Compound, Symmetry, System, Theory, V/N [A^3/atom], expt.
cubic LiMgPtSn, F4̄3m, -, LDA, 16, volume 16.36 Å³/atom (diffraction)
tetragonal ordered PbZr₀.₅Ti₀.₅O₃, P4mm, -, rev-vdW-DF2, 14, -
tetragonal BaZrGa₆, P4/mmm, -, PET-OMat-S (machine-learned potential), 21, -
rhombohedral ordered PbS₀.₂₅Se₀.₇₅, R3̄m, -1% uniaxial strain parallel to [112̄0], PBEsol, 28, -